Simulation summary

crystal & space group & case & functional & remark & result & measured \\
\hline
Cd$_2$PI (11$\bar{2}$0) & P3m1 & 8.7-Å-thick slab & HSE06@PBE & - & computed band gap E$_g$ 2.06 eV & - \\
LiCl & Immm & neutral Cl vacancy, under -2% of biaxial strain in the (110) plane, 32-atom cell & PBEsol+D3(BJ) & - & net μ$_{spin}$ per cell 1 Bohr magnetons; largest atomic spin magnetic moment 0.016 Bohr magnetons & - \\
MgZnO2 & R-3m & Au substituting for Zn, under -1.5% of biaxial strain in the (0001) plane ({111} on the underlying cubic axes), 6.25% Au & DFT-PBEsol & - & a-axis length 2.962 Å; cell length c 14.87 Å; doped-site bond distance d$_{avg}$, averaged over the 6 nearest neighbours 2.257 Å; change in average atomic volume 0.865 % & - \\
gallium aluminum antimonide Ga$_2$AlSb$_3$ & Imm2 & - & PET-MAD-S 1.6 (machine-learned potential) & - & formation energy per atom -0.24 eV per atom & - \\
hafnium zirconium nitride HfZr$_2$N$_3$ & I4/mmm & (001)-oriented surface, 13.8-Å-thick slab & DFT-PBEsol & doubtful: it includes the strain energy of another functional's geometry & surface energy γ 1.69 J m⁻² & - \\
LaAu & Cmcm & Ag substituting for Au, under -0.5% of biaxial strain in the (001) plane, 1 in 12 & DFT (r2SCAN) & - & D(E) averaged from about 0.4 eV below to about 0.4 eV above E$_F$ 0.740 states/eV per atom & - \\
α-PbO2-type SnO2 & Pbcn & (001) surface, 10.6 Å film & HSE06@PBE & - & computed band gap E$_g$ 1.86 eV & SnO2 (Pbcn): band gap = 3.74 eV (film, optical transmission) \\
WC-type NbN & P-6m2 & (11-20) surface, 4.4 Å film & PW91 & - & electron work function 3.47 eV & NbN (phase not stated): work function = 3.92 eV \\
2H-WSe$_2$ & - & P substituting for Se, 1/16 substitution & PBE+D3(BJ) & - & a-axis length 3.281 Å; cell length c 12.58 Å; doped-site bond distance d$_{avg}$, averaged over the 3 nearest neighbours 2.412 Å; change in average atomic volume -1.296 % & - \\
MgZn3O4 & P3m1 & (11-20) surface, 6.6 Å film & PBEsol+D3(BJ) & doubtful: it includes the strain energy of another functional's geometry & surface energy γ 1.55 J m⁻² & - \\
Ge5Si7 & Cm & neutral Si vacancy (site 6 of 7), 36-atom cell, Si-rich & DFT-PBE & doubtful: it includes the strain energy of another functional's geometry & formation enthalpy 2.54 eV & - \\
Sn$_5$C$_4$Ge & R3m & - & DFT (LDA) & - & D(E) averaged from about 0.2 eV below to about 0.2 eV above E$_F$ 0.156 states/eV per atom & - \\
intermetallic WMo & Pmmm & - & DFT-PBEsol & - & a-axis length 3.142 Å; cell length b 4.447 Å; cell length c 8.897 Å; density 14.95 g/cc; nearest-neighbor distance averaged over all atoms 2.722 Å; closest atom–atom distance 2.722 Å & - \\
intermetallic La$_6$PbSn & P4/mmm & - & DFT (LDA) & - & D(E) averaged from about 0.4 eV below to about 0.4 eV above E$_F$ 1.278 states/eV per atom & - \\
BaPbSn2O6 & I-42m & - & optB86b-vdW & - & computed band gap E$_g$ 1.24 eV & - \\
GeSb$_2$Te$_4$ & R$\bar{3}$m & - & DFT-PBE & - & formation energy per atom -0.02 eV per atom & formation enthalpy = -79.14 kJ/mol (layered tetradymite-like, 298 K, silver-saturated, extrapolated from 455-505 K, EMF of galvanic cells) \\